Calculated properties

HSE06 hybrid DFT predicts that alpha-tin monosulfide in #62 (biaxially strained by +1.5% in the (001) plane) has a lattice constant a of 11.57 Å, a lattice constant b of 4.024 Å, a lattice constant c of 4.396 Å, a density of 4.893 g/cm³, a mean distance to the nearest neighbour of 2.611 Å and a shortest distance from Sn to its first shell of neighbours of 2.611 Å. When SnS (Pnma) is measured, a = 11.188, b = 3.977, c = 4.318 Å (295 K, powder XRD, on the paper's own axes). When unstrained SnS (orthorhombic, Pnma) is measured, the density is 5.08 g/cm³.

r²SCAN+SOC gives SiS2 (silicon disulfide) in #140 an energy of formation of 0.30 eV per atom. Experiment gives SiS2 (Ibam) a formation enthalpy of -250 kJ/mol, or -0.88 eV/atom (298 K, thermochemical tables).

DFT (PBEsol) predicts that MgZrPdAg in F-43m has an elastic constant C44 of 45.95 GPa, a Drude plasma energy (mean over directions) of 4.507 eV, a resistivity times mean free path, ρλ (mean over directions) of 11.05 10⁻¹⁶ Ω m², a Poisson's ratio (Hill average) of 0.368, a longitudinal speed of sound in a polycrystal of 4.610 km/s and a transverse speed of sound in a polycrystal of 2.105 km/s.

PET-OMat-S (machine-learned potential) predicts that Ca2CoPt3 in #166 (remark: not the ground state) has an energy of formation of -0.73 eV per atom.

DFT (PBEsol) predicts that SeSiY2 in #123 (lattice parameters set to Sc2SiSe values) has a density of states within about 0.2 eV of the Fermi level of 0.225 states/eV per atom, a mean Fermi velocity of 5.762 10⁵ m/s, a Drude plasma energy (mean over directions) of 3.566 eV, a Drude plasma energy (in the basal plane) of 3.546 eV, a Drude plasma energy (along c) of 3.605 eV and a resistivity times mean free path, ρλ (mean over directions) of 26.64 10⁻¹⁶ Ω m².

HSE06 hybrid DFT gives LuNi2Si2 in #139 (uniaxial strain ε = -2% along [100]) a density of states within about 0.2 eV of the Fermi level of 0.425 states/eV per atom, an energy relative to the unstrained cell of 3.424 meV/atom and a uniaxial stress, positive in tension of -3.759 GPa.

DFT (PBEsol) gives CuS (copper(II) sulfide) in #186 (biaxially strained by +1.2% in the (0001) plane) a density of states within about 0.4 eV of the Fermi level of 0.772 states/eV per atom, an energy relative to the unstrained cell of 1.865 meV/atom and a mean in-plane stress, positive in tension of 1.445 GPa.

HISS gives I6LiRbTe in #149 a calculated smallest direct gap of 2.958 eV, a shear modulus (Hill average) of 3.86 GPa, a Young's modulus (Hill average) of 10.09 GPa, an elastic constant C11 of 17.77 GPa, an elastic constant C12 of 7.17 GPa and an elastic constant C13 of 6.13 GPa.

SevenNet-0 (machine-learned potential) gives rutile iridium oxide (uniaxial strain ε = +2% along [100]) a volume of 11.0 Å³ per atom. Experimentally, unstrained IrO2 (P42/mnm) has a volume of 10.68 Å³/atom (diffraction).

HSE06 hybrid DFT gives Al2As3In3P2 in #44 (+4.5% shear, axes [100] and [001]) a mean distance to the nearest neighbour of 2.500 Å, a shortest distance from P to its first shell of neighbours of 2.397 Å and a longest distance from P to its first shell of neighbours of 2.568 Å.

DFT (PBEsol) predicts that GaS4ScSr in #125 has a calculated band gap of 2.58 eV.

r2SCAN meta-GGA gives CoCu10Pt in #12 (external pressure of 1.5 GPa) a lowest optical phonon at the zone centre (negative if imaginary) of 98.00 cm⁻¹.

r2SCAN meta-GGA gives Al2B3Ga2Sb7 in #119 a volume of 24.1 Å³ per atom.

HSE06 hybrid DFT gives Li2Se4SnTh in #10 (biaxially strained by -3% in the (001) plane) a calculated band gap of 1.03 eV.

r2SCAN meta-GGA predicts that Al2Bi3Ga2P in #160 has an energy of formation of -0.05 eV per atom.

HSE06 hybrid DFT predicts that Na2TiSe3 in Imm2 has a calculated band gap of 2.55 eV.

HSE06 hybrid DFT gives SrZnO2 in Pnma (remark: without LO-TO splitting) a top optical phonon of 652 cm⁻¹.

r2SCAN meta-GGA predicts that Cd3Mg2SSe4 in #160 (biaxially strained by -0.75% in the (0001) plane) has an energy relative to the unstrained cell of 0.852 meV/atom and a mean in-plane stress, positive in tension of -0.678 GPa.

MS-B86bl gives MoNi2Si3 in R3m a density of states within about 0.4 eV of the Fermi level of 0.455 states/eV per atom.

PET-MAD-S 1.6 (machine-learned potential) predicts that Pd5Ga in P-62m has a bulk modulus of 159 GPa.

PET-OMat-S (machine-learned potential) gives B19 AuTi (biaxially strained by +0.5% in the (001) plane) (remark: without LO-TO splitting) a top optical phonon of 192 cm⁻¹.

r²SCAN+D3(BJ)-ATM predicts that AlV2 in #63 (biaxially strained by +1% in the (010) plane) has a density of states within about 0.2 eV of the Fermi level of 0.837 states/eV per atom, an energy relative to the unstrained cell of 1.637 meV/atom and a mean in-plane stress, positive in tension of 1.806 GPa.

HSE06 hybrid DFT predicts that F6NiSn in #148 (external pressure of 5 GPa) has a change in volume of -14.43 %.

MACE-MPA-0 (machine-learned potential) gives CrNa2Se4Ti in #10 a volume of 21.5 Å³ per atom.

r²SCAN-L gives Au5La in #123 a density of states within about 0.2 eV of the Fermi level of 0.350 states/eV per atom.

DFT (PBEsol) predicts that AlCu5 in #189 has a resistivity at 300 K of 3.5 μΩ cm.

HSE06 hybrid DFT predicts that LaPt4Pd in F-43m (remark: without LO-TO splitting) has a top optical phonon of 235 cm⁻¹.

MACE-MPA-0 (machine-learned potential) gives In2OSc4 in #139 a shear modulus (Hill average) of 22.88 GPa, a Young's modulus (Hill average) of 61.44 GPa, an elastic constant C11 of 118.3 GPa, an elastic constant C12 of 50.77 GPa, an elastic constant C13 of 35.03 GPa and an elastic constant C33 of 109.2 GPa.

DFT (PBEsol) predicts that rocksalt lead selenide in #225 (uniaxial strain ε = -3.6% along [111]) has a volume of 28.1 Å³ per atom. In experiments on unstrained PbSe (Fm-3m), the volume is 28.45 Å³/atom (120 K, diffraction).

rVV10 gives VSnS2Te2 in P3m1 a net moment of 0.18 μB per atom.

r2SCAN meta-GGA predicts that BiCdFSr in #129 (uniaxial strain ε = +2% along [110]) has a lowest optical phonon at the zone centre (negative if imaginary) of 40.17 cm⁻¹.

r2SCAN meta-GGA predicts that CaF2-type cobalt disilicide (biaxially strained by +3% in the (110) plane) has a volume of 12.9 Å³ per atom. As measured, unstrained CoSi2 (Fm-3m) has a volume of 12.87 Å³/atom (diffraction).